## Ga2PCl in R-3m
PET-OMAD-S (machine-learned potential) results
elastic stiffness coefficient c11: 83.93 GPa
elastic stiffness coefficient c12: 45.64 GPa
elastic stiffness coefficient c13: 38.26 GPa
elastic stiffness coefficient c33: 86.43 GPa
elastic stiffness coefficient c44: -3.92 GPa

## tin dioxide in P4_2/nmc, fixed ZrO2 cell
r2SCAN results
elastic stiffness coefficient c11: 283.2 GPa
elastic stiffness coefficient c12: 266.6 GPa
elastic stiffness coefficient c13: 67.99 GPa
elastic stiffness coefficient c33: 282.1 GPa
elastic stiffness coefficient c44: -31.65 GPa

## CuCdC2O6 in R-3
MACE-MPA-0 (machine-learned potential) results
elastic stiffness coefficient c11: 124.6 GPa
elastic stiffness coefficient c12: 139.8 GPa
elastic stiffness coefficient c13: 64.26 GPa
elastic stiffness coefficient c33: 132.5 GPa
elastic stiffness coefficient c44: -2.73 GPa

## AuHg3 in Pm-3m
PBEsol results
remark: doubtful: the cell is unstable against strain in DFT
elastic stiffness coefficient c11: 82.52 GPa
elastic stiffness coefficient c12: 71.39 GPa
elastic stiffness coefficient c44: -19.95 GPa

## PbZrN2 in P3m1
PBE+D3(BJ) results
remark: doubtful: the cell is unstable against strain in DFT
elastic stiffness coefficient c11: 152.1 GPa
elastic stiffness coefficient c12: 74.36 GPa
elastic stiffness coefficient c13: 12.45 GPa
elastic stiffness coefficient c33: 39.62 GPa
elastic stiffness coefficient c44: -12.52 GPa

## KLiSe2 in P63/mmc
PBEsol results
remark: doubtful: the cell is unstable against strain in DFT
elastic stiffness coefficient c11: 32.92 GPa
elastic stiffness coefficient c12: 17.72 GPa
elastic stiffness coefficient c13: 15.26 GPa
elastic stiffness coefficient c33: 43.03 GPa
elastic stiffness coefficient c44: -176.9 GPa

## W5Co2MnNi2 in P4/mmm
MACE-MPA-0 (machine-learned potential) results
elastic stiffness coefficient c11: 224.5 GPa
elastic stiffness coefficient c12: 328.4 GPa
elastic stiffness coefficient c13: 201.7 GPa
elastic stiffness coefficient c33: 397.1 GPa
elastic stiffness coefficient c44: 84.83 GPa

## face-centered cubic tantalum
MACE-MPA-0 (machine-learned potential) results
remark: doubtful: the cell is unstable against strain in DFT
elastic stiffness coefficient c11: 85.87 GPa
elastic stiffness coefficient c12: 230.7 GPa
elastic stiffness coefficient c44: -9.10 GPa

## HfSiCSn in P3m1
SevenNet-l3i5 (machine-learned potential) results
elastic stiffness coefficient c11: 165.7 GPa
elastic stiffness coefficient c12: 88.92 GPa
elastic stiffness coefficient c13: 53.74 GPa
elastic stiffness coefficient c33: 251.7 GPa
elastic stiffness coefficient c44: -17.41 GPa

## BiNbC2 in R3m
PBE+D3(BJ) results
remark: doubtful: the cell is unstable against strain in DFT
elastic stiffness coefficient c11: 193.5 GPa
elastic stiffness coefficient c12: 84.00 GPa
elastic stiffness coefficient c13: 20.07 GPa
elastic stiffness coefficient c33: 54.88 GPa
elastic stiffness coefficient c44: -16.24 GPa

## bcc cobalt
PBE results
remark: doubtful: the cell is unstable against strain in DFT
elastic stiffness coefficient c11: 184.6 GPa
elastic stiffness coefficient c12: 215.7 GPa
elastic stiffness coefficient c44: 133.8 GPa

## AgSn2 in Fm-3m
r2SCAN results
elastic stiffness coefficient c11: 81.00 GPa
elastic stiffness coefficient c12: 56.00 GPa
elastic stiffness coefficient c44: -0.39 GPa

## beta-titanium
PBE results
remark: doubtful: the cell is unstable against strain in DFT
elastic stiffness coefficient c11: 94.89 GPa
elastic stiffness coefficient c12: 114.9 GPa
elastic stiffness coefficient c44: 39.05 GPa

## Li6In5Al in P3m1
SevenNet-0 (machine-learned potential) results
elastic stiffness coefficient c11: 46.95 GPa
elastic stiffness coefficient c12: 29.52 GPa
elastic stiffness coefficient c13: 25.66 GPa
elastic stiffness coefficient c33: 52.59 GPa
elastic stiffness coefficient c44: 3.97 GPa

## LiPbSn in P6_3/mmc
LDA results
elastic stiffness coefficient c11: 53.10 GPa
elastic stiffness coefficient c12: 71.05 GPa
elastic stiffness coefficient c13: 9.25 GPa
elastic stiffness coefficient c33: 90.43 GPa
elastic stiffness coefficient c44: 3.90 GPa

## Ni5B in I4/mmm
PET-OMat-S (machine-learned potential) results
elastic stiffness coefficient c11: 189.1 GPa
elastic stiffness coefficient c12: 239.5 GPa
elastic stiffness coefficient c13: 172.9 GPa
elastic stiffness coefficient c33: 233.7 GPa
elastic stiffness coefficient c44: 45.30 GPa

## ZnF2 in Fm-3m
LDA+U results
remark: doubtful: the cell is unstable against strain in DFT
elastic stiffness coefficient c11: 335.6 GPa
elastic stiffness coefficient c12: 70.32 GPa
elastic stiffness coefficient c44: -0.73 GPa

## PtSe2 in P-3m1, on the lattice of SnSe2
rev-vdW-DF2 results
elastic stiffness coefficient c11: 104.9 GPa
elastic stiffness coefficient c12: 19.77 GPa
elastic stiffness coefficient c13: -1.34 GPa
elastic stiffness coefficient c33: -4.90 GPa
elastic stiffness coefficient c44: 3.81 GPa

## TaBGe2 in R3m
PET-OMat-S (machine-learned potential) results
elastic stiffness coefficient c11: 175.3 GPa
elastic stiffness coefficient c12: 85.13 GPa
elastic stiffness coefficient c13: 55.63 GPa
elastic stiffness coefficient c33: 146.2 GPa
elastic stiffness coefficient c44: -73.10 GPa

## MoNi in R-3m
PBEsol results
remark: doubtful: the cell is unstable against strain in DFT
elastic stiffness coefficient c11: 306.0 GPa
elastic stiffness coefficient c12: 299.6 GPa
elastic stiffness coefficient c13: 133.6 GPa
elastic stiffness coefficient c33: 444.6 GPa
elastic stiffness coefficient c44: 81.64 GPa

## niobium dioxide in P-3m1
PBE+D3(BJ) results
remark: doubtful: the cell is unstable against strain in DFT
elastic stiffness coefficient c11: 4.70 GPa
elastic stiffness coefficient c12: 332.2 GPa
elastic stiffness coefficient c13: 18.49 GPa
elastic stiffness coefficient c33: 45.19 GPa
elastic stiffness coefficient c44: 8.14 GPa

## TiGe in F-43m
PET-OMat-S (machine-learned potential) results
remark: doubtful: the cell is unstable against strain in DFT
elastic stiffness coefficient c11: 55.49 GPa
elastic stiffness coefficient c12: 62.21 GPa
elastic stiffness coefficient c44: -8.95 GPa

## arsenic in Im-3m
CHGNet 0.3.0 (machine-learned potential) results
elastic stiffness coefficient c11: 49.02 GPa
elastic stiffness coefficient c12: 30.99 GPa
elastic stiffness coefficient c44: -10.45 GPa

## ScBN2 in R-3m
PBEsol results
remark: doubtful: the cell is unstable against strain in DFT
elastic stiffness coefficient c11: 273.8 GPa
elastic stiffness coefficient c12: 365.1 GPa
elastic stiffness coefficient c13: 130.0 GPa
elastic stiffness coefficient c33: 556.6 GPa
elastic stiffness coefficient c44: -12.21 GPa

## wurtzite aluminum antimonide in P6_3mc
PBE results
remark: doubtful
elastic stiffness coefficient c11: 91.76 GPa
elastic stiffness coefficient c12: 33.09 GPa
VRH Poisson's ratio: 0.260
polycrystalline P-wave velocity: 4.621 km s⁻¹
experimental value: AlSb (F-43m): Poisson's ratio = 0.268 (isotropic average of measured elastic constants), longitudinal speed of sound = 4.91 km/s

## CaTi2Sn2 in P4/nmm
SevenNet-0 (machine-learned potential) results
elastic stiffness coefficient c11: 38.37 GPa
elastic stiffness coefficient c12: 65.06 GPa
elastic stiffness coefficient c13: 56.46 GPa
elastic stiffness coefficient c33: 96.76 GPa
elastic stiffness coefficient c44: 14.50 GPa

## Na2SnPbI6 in P4/m
PET-OMAD-S (machine-learned potential) results
elastic stiffness coefficient c11: 22.65 GPa
elastic stiffness coefficient c12: 23.60 GPa
elastic stiffness coefficient c13: 5.49 GPa
elastic stiffness coefficient c33: 53.59 GPa
elastic stiffness coefficient c44: -2.34 GPa

## Ru3Ge2 in P-6m2
PET-OMat-S (machine-learned potential) results
elastic stiffness coefficient c11: 227.7 GPa
elastic stiffness coefficient c12: 218.3 GPa
elastic stiffness coefficient c13: 128.0 GPa
elastic stiffness coefficient c33: 320.2 GPa
elastic stiffness coefficient c44: -6.74 GPa

## KTl2AsO4 in I-42m
r2SCAN results
remark: doubtful: the cell is unstable against strain in DFT
elastic stiffness coefficient c11: 68.31 GPa
elastic stiffness coefficient c12: 40.23 GPa
elastic stiffness coefficient c13: 24.51 GPa
elastic stiffness coefficient c33: 52.90 GPa
elastic stiffness coefficient c44: -1.29 GPa

## Cs2YAsSe in P-6m2
PBEsol results
remark: doubtful
elastic stiffness coefficient c11: 37.64 GPa
elastic stiffness coefficient c12: 38.22 GPa
elastic stiffness coefficient c13: 2.67 GPa
elastic stiffness coefficient c33: 10.13 GPa
elastic stiffness coefficient c44: 1.24 GPa

## lanthanum scandate in P3m1
PET-OMat-S (machine-learned potential) results
remark: doubtful: the cell is unstable against strain in DFT
elastic stiffness coefficient c11: 178.1 GPa
elastic stiffness coefficient c12: 131.9 GPa
elastic stiffness coefficient c13: 58.90 GPa
elastic stiffness coefficient c33: 126.5 GPa
elastic stiffness coefficient c44: 55.52 GPa

## AgBeP in P4/nmm
PBE results
remark: doubtful: the cell is unstable against strain in DFT
elastic stiffness coefficient c11: 136.8 GPa
elastic stiffness coefficient c12: 51.48 GPa
elastic stiffness coefficient c13: 51.41 GPa
elastic stiffness coefficient c33: 146.9 GPa
elastic stiffness coefficient c44: 14.85 GPa